First-principles data

L10 VIr (space group P4/mmm) (+1% biaxial strain in the (100) plane) was studied in PBEsol, where its V/N equals 13.6 Å³ per atom. In the lab, unstrained VIr (P4/mmm) shows a volume of 14.00 Å³/atom (diffraction). Within r2SCAN, InPS4 (space group I-4, No. 82) (uniaxial [001] strain of +1.5%, laterally clamped) is found to have a strain energy E_s of 0.499 meV atom⁻¹ and a longitudinal stress in uniaxial tension (+) or compression (−) of 0.523 GPa. Within r²SCAN+rVV10, Pd2CuIn (space group P4/mmm, No. 123) is found to have a V/N of 15.0 Å³ per atom. Within PBEsol, NaLiRaSnSe4 (space group I-4) (remark: without LO-TO splitting) is found to have a highest optical phonon frequency at Γ of 337 cm⁻¹. CsRb2KS2 (space group P-4m2, No. 115) (ε_[100] = +1.2%, uniaxial) was studied in PBEsol+D3(BJ), where its strain energy E_s equals 0.308 meV atom⁻¹ and its longitudinal stress in uniaxial tension (+) or compression (−) equals 0.224 GPa. Within PET-MAD-S 1.6 (machine-learned potential), beta-WB (space group Cmcm) is found to have a lowest zone-centre optic mode frequency (negative when imaginary) of 147.9 cm⁻¹. Within M06-2X, ordered AlAs0.5Sb0.5 (space group P3m1, No. 156) (at 1.5 GPa) is found to have a theoretical minimum vertical band gap of 3.064 eV. C15 TaCr2 (ε_[111] = -1%, uniaxial) was studied in HSE06, where its V/N equals 13.4 Å³ per atom. Experiment gives unstrained TaCr2 (P63/mmc) a volume of 14.11 Å³/atom (diffraction). Within BLYP, CdSc3O (space group Pm-3m, No. 221) is found to have a Hill-averaged Poisson ratio of 0.221, a longitudinal acoustic velocity (polycrystalline average) of 6.005 km/s, a polycrystalline transverse sound velocity of 3.596 km/s and a θ_D from elastic constants of 450.9 K. Within LDA, Co2NiAl (space group P4/mmm) (remark: without LO-TO splitting) is found to have a highest optical phonon frequency at Γ of 367 cm⁻¹. V2Ru3Zn (space group P4/mmm, No. 123) was studied in OFR2, where its electronic DOS in a window of about ±0.2 eV centered on the Fermi energy equals 0.642 states/eV per atom. Within OFR2, TiTa2Nb3 (space group P4/mmm, No. 123) (ε_[110] = +3%, uniaxial) is found to have a V/N of 17.6 Å³ per atom. Within PBEsol, RbCl2 (space group I4/mmm, No. 139) is found to have a theoretical VBM–CBM gap of 2.60 eV. ordered Si0.5Ge0.25Sn0.25 (space group Cm, No. 8) (ε_[010] = -1.5%, uniaxial) was studied in r2SCAN, where its lattice constant a equals 14.76 Å, its b-axis length equals 4.020 Å, its lattice constant c equals 6.725 Å, its density equals 4.146 g/cc, its ⟨d_NN⟩ equals 2.437 Å and its shortest center-to-vertex distance in the Si coordination polyhedron equals 2.363 Å. Ta4Cu2Ni (space group Cmmm, No. 65) was studied in OFR2, where its V/N equals 14.8 Å³ per atom. Within PBEsol+SOC, VGaRu2 (space group P4/mmm, No. 123) is found to have an electronic DOS in a window of about ±0.2 eV centered on the Fermi energy of 0.454 states/eV per atom. Within PET-OMAD-S (machine-learned potential), SnPbSi6 (space group P-42m, No. 111) is found to have a B_0 of 69 GPa. LaScTa2O8 (space group C2) (on the lattice of LaLuTa2O8) was studied in SG4, where its theoretical VBM–CBM gap equals 3.59 eV. cubic BaZrO3 (space group Pm-3m, No. 221) (applied [110]–[001] shear of +4.5%) was studied in LDA, where its static dielectric constant equals 73.7. Experimentally, unstrained BaZrO3 (Pm-3m) has a static permittivity of 40 (ceramic, at 7 GHz). Y4Zr2CN5 (space group C2/m, No. 12) was studied in PET-OMat-S (machine-learned potential), where its polycrystalline transverse sound velocity equals 4.509 km/s and its θ_D from elastic constants equals 615.5 K. Rb2ZnGeSe4 (space group I-42m) (-3% biaxial strain in the (100) plane, other dimensions held) was studied in LDA, where its strain energy E_s equals 13.04 meV atom⁻¹ and its average in-plane stress (tensile positive) equals -2.822 GPa. Ti2V (space group P-3m1, No. 164) was studied in PET-OMAD-S (machine-learned potential), where its heat of formation equals 0.10 eV atom⁻¹. In2PBi (space group I-42d, No. 122) was studied in MACE-MPA-0 (machine-learned potential), where its V/N equals 32.4 Å³ per atom. Within HISS, Ti2Ag4Ni2B (space group I4/mmm, No. 139) (with the lattice vectors of Ti2Rh4Ni2B) is found to have a total magnetic moment per atom of 0.45 Bohr magnetons per atom. Ta (space group Im-3m) (-1% biaxial strain in the (111) plane) was studied in PBEsol, where its electron-phonon resistivity at 300 K equals 12.4 μΩ cm. Measurements on unstrained Ta (Im-3m) find a resistivity of 13 μΩ cm (293 K). Within r2SCAN, TaNb3As4 (space group C2) is found to have a V/N of 17.5 Å³ per atom. Hf2N2S (space group P-3m1) was studied in r2SCAN, where its V/N equals 14.1 Å³ per atom. SnGe4C (space group P3m1, No. 156) was studied in PBEsol, where its θ_D from elastic constants equals 303.9 K. Within PBEsol, LiN3 (space group R-3m, No. 166) is found to have a static dielectric constant of 9.2. SO3 (space group Pnma, No. 62) was studied in r2SCAN, where its V/N equals 11.5 Å³ per atom. In the lab, SO3 (Pna21) shows a volume of 14.49 Å³/atom (diffraction). BaCa (space group Pm-3m) was studied in r2SCAN, where its electronic DOS in a window of about ±0.2 eV centered on the Fermi energy equals 1.694 states/eV per atom, its Fermi-surface average of v_F equals 2.450 10⁵ m/s, its Hill shear modulus equals 4.03 GPa, its polycrystalline Young's modulus (Hill) equals 10.81 GPa, its elastic stiffness constant C11 equals 12.16 GPa and its elastic stiffness constant C12 equals 10.97 GPa. Within GFN1-xTB (tight binding), WZrS2Se2 (space group P3m1, No. 156) (biaxially strained by +1.6% in the (0001) plane) (remark: doubtful: it relaxed to a cell whose proportions differ from the given one's by over 8%; without LO-TO splitting) is found to have a highest optical phonon frequency at Γ of 364 cm⁻¹.